DFT results

LiHF2 (space group I-4m2) | HSE | E_f -2.39 eV per atom [measured: LiHF2 (R-3m): formation enthalpy -942.5 kJ/mol, or -2.442 eV/atom (298.15 K, National Bureau of Standards evaluation of thermochemical data)]
Bi2 Cs1 S4 Tl1 (space group P2/m, no. 10) | r2SCAN+rVV10 | average volume per atom 28.5 Å^3/atom